Computed values

1. trigonal TiNb$_{2}$CN$_{2}$ (P-3m1): PET-OMat-S (machine-learned potential) bulk modulus 267 GPa
2. cubic Y$_{2}$O$_{3}$ (Ia-3): PBE (remark: doubtful: it includes the strain energy of another functional's geometry) ΔH$_{f}$ -3.60 eV per atom [experiment: formation enthalpy -1905.3 kJ/mol, or -3.9494 eV/atom (298 K)]
3. orthorhombic Al$_{3}$PAs$_{2}$ (Imm2): GFN1-xTB (tight binding) Voigt–Reuss–Hill shear modulus 31.73 GPa, Young's modulus (Voigt–Reuss–Hill average) 82.44 GPa, Hill-averaged Poisson ratio 0.299, empirically predicted hardness H$_{V}$ 4.791 GPa, speed of sound (longitudinal, polycrystalline) 5.732 km s⁻¹, aggregate shear-wave velocity V$_{S}$ 3.069 km s⁻¹
4. orthorhombic Nb$_{2}$S$_{5}$ (Cmmm): LDA D(E) averaged from about 0.2 eV below to about 0.2 eV above E$_{F}$ 0.571 states/eV per atom, relative energy E$_{rel}$ (reference: I4/mmm structure) -174.0 meV per atom
5. trigonal ordered Na$_{0.75}$Li$_{0.25}$S (P3m1), +2% (0001) biaxial strain: SCAN calculated E$_{g}$^dir 1.746 eV
6. TiVGe4 (F222), -0.8% biaxial strain in the (001) plane: LDA D(E) averaged from about 0.2 eV below to about 0.2 eV above E$_{F}$ 0.391 states/eV per atom, average in-plane stress (tensile positive) -2.073 GPa
7. PbTiCSn (Pmm2), at 3 GPa: LDA D(E) averaged from about 0.2 eV below to about 0.2 eV above E$_{F}$ 0.547 states/eV per atom
8. orthorhombic TiNb$_{3}$O$_{8}$ (Immm): PBEsol ΔH$_{f}$ -2.77 eV per atom
9. monoclinic ScPb$_{2}$TaO$_{6}$ (C2/m): mBJ electron effective mass 0.38 m0
10. SrTiO3 (R3m), on the lattice of BaTiO3: BLYP reciprocal of the direction-averaged inverse hole effective mass 1.536 m0
11. orthorhombic NiCu$_{2}$Sn (Pmmn): PET-OMat-S (machine-learned potential) minimum optical phonon frequency ω$_{min}$ at the Γ point (imaginary modes negative) 83.58 cm-1
12. orthorhombic GeSe (Cmcm): rev-vdW-DF2 ΔH$_{f}$ -0.22 eV per atom [experiment: GeSe (Pnma): formation enthalpy -50.3 kJ/mol (298.15 K, fluorine combustion calorimetry)]
13. SrCa2F6 (I4/mmm), -1% biaxial strain in the (001) plane: PBE0 calculated E$_{g}$^dir 9.905 eV
14. B3 MgTe: r2SCAN electron effective mass 0.19 m0
15. InGa4N5 (R3m), +4.5% shear strain between [11-20] and [1-100]: PBE reciprocal of the direction-averaged inverse hole effective mass 0.309 m0, strain energy per atom 7.833 meV per atom, shear component of the stress tensor 4.416 GPa
16. rhombohedral ordered MnZr$_{0.5}$Ti$_{0.5}$O$_{3}$ (R3): SevenNet-0 (machine-learned potential) (remark: not the ground state) average volume per atom 11.9 Å^3/atom
17. orthorhombic Ta$_{2}$O$_{5}$ (Cmmm): WC calculated E$_{g}$^dir 2.761 eV [experiment: Ta2O5 (Amm2): band gap 4.0 eV (powder, diffuse reflectance)]
18. CdSnS$_{3}$, freestanding sheet: r2SCAN D(E) averaged from about 0.2 eV below to about 0.2 eV above E$_{F}$ 0.317 states/eV per atom
19. Ti4CoNiCu2 (P4mm), +2.4% biaxial strain in the (110) plane: PBE D(E) averaged from about 0.2 eV below to about 0.2 eV above E$_{F}$ 0.888 states/eV per atom, spin polarization near E$_{F}$ -17.96 %, maximum atom-resolved spin moment 1.086 μ_B, strain energy per atom 11.15 meV per atom, average in-plane stress (tensile positive) 5.218 GPa
20. trigonal ordered In$_{0.5}$Al$_{0.5}$N (P3m1), (0001) biaxial strain, ε$_{∥}$ = -3%, ε$_{⊥}$ = 0: PBE strain energy per atom 28.02 meV per atom, average in-plane stress (tensile positive) -11.81 GPa
21. trigonal CoPdNi (P3m1), +3% (11-20) biaxial strain: EAM (force field) average volume per atom 13.0 Å^3/atom
22. monoclinic ZrPtSb$_{2}$Br$_{2}$ (Pm): LDA D(E) averaged from about 0.2 eV below to about 0.2 eV above E$_{F}$ 0.442 states/eV per atom
23. orthorhombic K$_{3}$SbS$_{4}$, -1% (001) biaxial strain: PBE electron effective mass 0.58 m0
24. NaAuC2N2 (R-3), at 10 GPa: r2SCAN volume strain ε$_{V}$ -20.95 %
25. hexagonal ordered W$_{0.5}$Mo$_{0.5}$Te$_{2}$ (P-6m2): PBE+rVV10L (remark: doubtful) reciprocal of the direction-averaged inverse hole effective mass 0.546 m0
26. GaAlN2 (P3m1), -2% biaxial strain in the (0001) plane: PBEsol cell parameter a 3.085 angstrom, lattice parameter c 5.152 angstrom, calculated density 4.877 g/cm³, nearest-neighbor distance averaged over all atoms 1.892 angstrom, d$_{min}$(Ga–first shell) 1.914 angstrom, first-shell Ga bond distance (max.) 1.953 angstrom
27. tetragonal Hf$_{2}$WSiO$_{8}$ (I-4m2): PBE (remark: doubtful: a missing or small moment may come from starting with too little spin, or none) ΔH$_{f}$ -2.68 eV per atom
28. cubic VSi (F-43m): PBE calculated density 3.104 g/cm³, nearest-neighbor distance averaged over all atoms 2.395 angstrom, cell parameter a 5.530 angstrom, minimum pair distance r$_{min}$ around V sites 2.395 angstrom
29. monoclinic ordered Si$_{2.5}$Ge$_{0.5}$Sb$_{4}$ (Pm): PET-OMat-S (machine-learned potential) (remark: without LO-TO splitting) highest optical phonon frequency at Γ 328 cm-1
30. tetragonal Ba$_{2}$ZrSnO$_{6}$ (P4/mmm), uniaxially strained by +0.5% along [100]: rSCAN average volume per atom 14.5 Å^3/atom
31. tetragonal CsLuSn$_{2}$O$_{6}$ (I-42m): HSE06@PBE calculated bandgap energy 2.38 eV
32. orthorhombic Si$_{2}$GeO$_{6}$ (C222), (100) biaxial strain, ε$_{∥}$ = +2.4%, ε$_{⊥}$ = 0: PBEsol electron effective mass 0.53 m0